First-principles data

According to HSE06, monoclinic AlIn3P2Sb2 in Cm, no. 8 has a calculated energy gap of 0.7 eV.

At the mBEEF level, TiBi in P213 shows a calculated energy gap of 0.0 eV.

At the LDA level, chalcopyrite silver aluminum telluride (at 3 GPa) shows a calculated energy gap of 1.2 eV. As measured, AgAlTe2 (I-42d) at ambient pressure has a band gap of 2.27 eV (300 K, room-temperature measurement quoted from Tell et al.).

According to LDA, monoclinic MoSe4Ti in C2/m, no. 12 has a calculated energy gap of 0.0 eV.

At the HSE06 level, tetragonal Cd2Hg2MgTe5 in I-4m2, no. 119 shows a calculated energy gap of 1.0 eV.

At the r²SCAN level, monoclinic HgMgSn2Te4 in P2/m, no. 10 shows a calculated energy gap of 0.0 eV.

At the vdW-DF-C09 level, tetragonal Ba2TlZn7 in P-4m2, no. 115 shows a calculated energy gap of 0.0 eV.

According to r2SCAN+rVV10, monoclinic NbSe3TeZr in Pm, no. 6 (+1.5% biaxial strain in the (001) plane) has a calculated energy gap of 0.0 eV.